Task: estimate the rigid-ion Morse (force field) result for cubic TiZrBa2O6 (Fm-3m).
Answer: average volume per atom 13.7 Å³ per atom

Task: estimate the r2SCAN meta-GGA result for cubic MgCr2S4 (magnesium thiochromite) (Fd-3m).
Answer: average volume per atom 18.8 Å³ per atom

Task: estimate the WC result for hexagonal Cu2SSe (P-6m2) (at 9 gigapascals).
Answer: average volume per atom 16.8 Å³ per atom

When Ti3Sb (Pm-3n) is measured, the volume is 17.76 Å³/atom (diffraction).
Task: estimate the PET-OMat-S (machine-learned potential) result for A15 Ti3Sb.
Answer: average volume per atom 17.8 Å³ per atom

When GeO2 (P42/mnm) is measured, the volume is 9.26 Å³/atom (diffraction).
Q: What does DFT-LDA give for tetragonal GeO2 (germanium dioxide) (I41/amd)?
A: The average volume per atom is 10.5 Å³ per atom.

Q: What does r2SCAN meta-GGA give for hexagonal InAgBa6 (P-6m2)?
A: The average volume per atom is 44.4 Å³ per atom.

Q: What does PET-OMat-S (machine-learned potential) give for rhombohedral FeBi2ScO6 (R3)?
A: The average volume per atom is 13.5 Å³ per atom.

Task: estimate the DFT (PBE) result for orthorhombic Sn2PbBaO6 (Amm2) ((001) biaxial strain, ε = -1.6%).
Answer: average volume per atom 14.2 Å³ per atom

Q: What does PET-OMAD-S (machine-learned potential) give for tetragonal WTeMo2O12 (I4mm)?
A: The average volume per atom is 14.0 Å³ per atom.

Q: What does GFN1-xTB (tight binding) give for WMoSe4 (P-6m2) (+1.5% biaxial strain in the (0001) plane)?
A: The average volume per atom is 19.9 Å³ per atom.

Task: estimate the DFT (PBEsol) result for hexagonal SnSi2 (P6/mmm).
Answer: average volume per atom 19.5 Å³ per atom

Task: estimate the PET-OMat-S (machine-learned potential) result for orthorhombic TiMnSrSe4 (Imma) ((001) biaxial strain, ε = -1.5%).
Answer: average volume per atom 26.0 Å³ per atom

Q: What does SevenNet-l3i5 (machine-learned potential) give for hexagonal MnBC (P-6m2) (remark: doubtful: it relaxed to a cell whose proportions differ from the given one's by over 8%)?
A: The average volume per atom is 7.7 Å³ per atom.

Task: estimate the PET-OMat-S (machine-learned potential) result for tetragonal Co2GdGe2 (I4/mmm).
Answer: average volume per atom 16.2 Å³ per atom

Task: estimate the PW91 result for wurtzite gallium antimonide.
Answer: average volume per atom 30.3 Å³ per atom

Experimentally, unstrained LaAlO3 (Pm-3m) has a volume of 11.08 Å³/atom (diffraction).
Q: What does PET-MAD-S 1.6+D3(BJ) (machine-learned potential) give for tetragonal LaAlO3 (lanthanum aluminate) (I4/mcm) ((001) biaxial strain, ε = +1%)?
A: The average volume per atom is 10.8 Å³ per atom.

As measured, unstrained PbTe (Fm-3m) has a volume of 33.36 Å³/atom (120 K, diffraction).
Q: What does PET-OMat-S (machine-learned potential) give for rock salt lead telluride ((001) biaxial strain, ε = +1%)?
A: The average volume per atom is 36.1 Å³ per atom.

As measured, Au (Fm-3m) has a volume of 16.96 Å³/atom (diffraction).
Task: estimate the PET-MAD-S 1.6 (machine-learned potential) result for bcc gold.
Answer: average volume per atom 17.8 Å³ per atom

Task: estimate the DFT (PBE) result for trigonal Zn2SSe (P3m1).
Answer: average volume per atom 21.9 Å³ per atom

Task: estimate the GFN1-xTB (tight binding) result for monoclinic WSSe (Cm) ((100) biaxial strain, ε = -0.8%).
Answer: average volume per atom 17.7 Å³ per atom

Q: What does DFT (PBE) give for hexagonal NbTaC2 (P-6m2)?
A: The average volume per atom is 11.2 Å³ per atom.

Q: What does r2SCAN meta-GGA give for rhombohedral Ti7CN6 (R-3m) (+2.4% uniaxial deformation along [0001])?
A: The average volume per atom is 9.7 Å³ per atom.

Q: What does DFT-LDA give for rhombohedral Ni4CoSi10 (R-3m)?
A: The average volume per atom is 12.7 Å³ per atom.

Task: estimate the MACE-MPA-0 (machine-learned potential) result for trigonal Mo2Nb (P-3m1).
Answer: average volume per atom 17.0 Å³ per atom